Simulation summary

According to MACE-MPA-0 (machine-learned potential), Ag2CuSn (space group Pmm2) (+1% biaxial strain in the (001) plane) has an energy relative to the unstrained structure of 0.904 meV/atom and a ⟨σ∥⟩ (tension positive) of 0.801 GPa. At the HSE03 level, a nanosheet of Zr2Pt2S4Te3Se shows a computed E_gap of 0.0 eV. At the r2SCAN level, Ga5AlAs6 (space group Cm) (+1% biaxial strain in the (001) plane, other dimensions held) shows an average distance from each atom to its closest neighbor of 2.464 Å, a shortest bond length from Ga to its first coordination sphere of 2.458 Å and a d_max from Ga to its first coordination shell of 2.484 Å. According to PBE+D3(BJ), MnC2O6 (space group P21/c) ((001)-layered antiferromagnetic order) has a net magnetization of 0.0 μ_B/atom. At the PBE level, Dy7Co4InGe12 (space group P4/m) shows a cell volume per atom of 19 A^3/atom. When it is measured, the volume is 18.66 Å³/atom (293 K, diffraction). At the PBE level, BiVS4 (space group P-6m2) (spins ferromagnetic) (remark: doubtful: it includes the strain energy of another functional's geometry) shows an E_f of -0.2 eV atom⁻¹. At the PBEsol level, PbGeSi4 (space group Imm2) shows a wavenumber of the lowest-lying optical phonon at the Brillouin zone centre (negative if imaginary) of 51.84 cm-1. At the MS2 level, Pb2TiRuO6 (space group P4/mmm) (remark: doubtful: it includes the strain energy of another functional's geometry) shows an E_f of -1.8 eV atom⁻¹. According to PBEsol+U, MnGeO3 (space group R3c) (at a pressure of 10 GPa) (remark: not the ground state) has a cell volume per atom of 10 A^3/atom. In experiments on MnGeO3 (Pbca) at ambient pressure, the volume is 12.20 Å³/atom (diffraction). At the PET-MAD-S 1.6+D3(BJ) (machine-learned potential) level, w-BN shows a cell volume per atom of 6 A^3/atom. As measured, BN (F-43m) has a volume of 5.91 Å³/atom (diffraction). At the PBE level, SnSi2CGe2 (space group Imm2) shows a cell volume per atom of 20 A^3/atom. At the PBE+D3(BJ) level, MgB2F8 (space group P-3m1) shows a cell volume per atom of 12 A^3/atom. According to EAM (force field), omega-phase Ti has a c44 of 15.06 GPa, a ν_VRH of 0.363, a polycrystalline P-wave velocity of 5.843 km/s, a polycrystalline shear wave velocity of 2.712 km/s and a Debye temperature from elastic constants of 346.3 K. As measured, it has a C44 of 70.5 GPa (300 K, measured polycrystal stiffness). As measured, Ti (P63/mmc) has a Poisson's ratio of 0.34 (>99% pure), a longitudinal speed of sound of 6000 m/s (mean value) and a transverse speed of sound of 3.165 km/s (polycrystal, 298 K, ultrasonic). As measured, Ti (α, P63/mmc) has a Debye temperature of 420 K (calorimetric). At the PET-OMat-S (machine-learned potential) level, RuNiGe2 (space group Pmc21) shows a wavenumber of the lowest-lying optical phonon at the Brillouin zone centre (negative if imaginary) of 97.91 cm-1. According to PBEsol, Fe3NiB2 (space group Fmm2) has an a-axis lattice constant of 4.164 Å, a lattice parameter b of 7.036 Å, a lattice parameter c of 7.094 Å, a volumetric mass density of 7.920 g/cm3 and an average distance from each atom to its closest neighbor of 2.118 Å. According to PET-OMat-S+D3(BJ) (machine-learned potential), B1 BaTe has a Hill-averaged shear modulus GH of 17.01 GPa, a VRH-averaged elastic modulus E of 43.07 GPa, a c11 of 76.96 GPa, a c12 of 7.57 GPa, a c44 of 10.09 GPa and a ν_VRH of 0.266. At the PET-MAD-S 1.6 (machine-learned potential) level, tetragonal WO3 (space group P4/nmm) shows a wavenumber of the lowest-lying optical phonon at the Brillouin zone centre (negative if imaginary) of -118.1 cm-1. According to PBE, a nanosheet of HfZrSiGeTe8 has an ionization potential (IP) of 4.7 eV. At the revTPSS level, Nb3Mo3Al2 (space group Pmm2) (+1.6% uniaxial strain along [100]) shows a D(E) averaged from about 0.2 eV below to about 0.2 eV above EF of 0.930 states/eV per atom. According to AM05, tetrarooseveltite (BiAsO4) (-1% (001) biaxial strain) has a me* of 0.56 m₀. According to PBEsol, Sr2ZrHfO6 (space group P4mm) has a volumetric mass density of 6.426 g/cm3, an average distance from each atom to its closest neighbor of 2.170 Å, an a-axis lattice constant of 4.106 Å, a lattice parameter c of 8.292 Å and a shortest distance between zirconium and a neighbouring atom of 2.028 Å. At the PBEsol level, Ag2BaMgP2O8 (space group P-3m1) shows an εs of 15. According to rigid-ion Morse (force field), Mg4Zn3O7 (space group R3m) (+0.5% (0001) biaxial strain) has an energy relative to the unstrained structure of 0.527 meV/atom and a ⟨σ∥⟩ (tension positive) of 1.791 GPa. According to revPBE, 4H-SiC (space group P63mc) (started as P63mc (form 2)) (remark: doubtful: it includes the strain energy of another functional's geometry) has a relative total energy (P3m1 phase taken as zero) of -0.18 meV/atom. At the PBEsol level, BiVO4 (space group P4/nbm) (-2% (001) biaxial strain) shows a cell volume per atom of 12 A^3/atom. Experiment gives unstrained BiVO4 (Pbcn) a volume of 13.51 Å³/atom (diffraction). According to GW (G₀W₀@PBE), HfZrS2Se2 (space group Cm) (uniaxial strain ∥ [001]: +2.25%) has a computed smallest direct gap of 1.212 eV. At the PBEsol level, Pb2CGe (space group R3m) ([0001], [1-100] shear strain component = +3.6%) (remark: doubtful) shows an avg. Fermi velocity vF of 7.998 10⁵ m/s. At the PBEsol level, rutile SnO2 shows a cell volume per atom of 12 A^3/atom. In the lab, SnO2 (P42/mnm) shows a volume of 11.92 Å³/atom (diffraction). According to PET-MAD-S 1.6 (machine-learned potential), InGaN2 (space group R3m) (-2.4% biaxial strain in the (0001) plane) has an energy relative to the unstrained structure of 16.83 meV/atom and a ⟨σ∥⟩ (tension positive) of -8.610 GPa. At the r2SCAN level, In2Al4As4BiP (space group P3m1) (at 3 GPa) shows a cell volume per atom of 24 A^3/atom. According to HSE06, CuPt-ordered InGaAs2 (space group R3m) (-1% (0001) biaxial strain) has a computed smallest direct gap of 0.243 eV. Experiment gives Ga0.5In0.5As (alloy, F-43m) a band gap of 0.72 eV (polycrystal, 300 K, direct, n = 5e16 to 2.5e18 cm-3, photoconductivity). According to PBE, LiPt6Pd (space group P4/mmm) (-3% uniaxial strain along [001]) has a D(E) averaged from about 0.2 eV below to about 0.2 eV above EF of 1.063 states/eV per atom, an energy relative to the unstrained structure of 6.212 meV/atom and a tension-positive uniaxial stress of -4.376 GPa.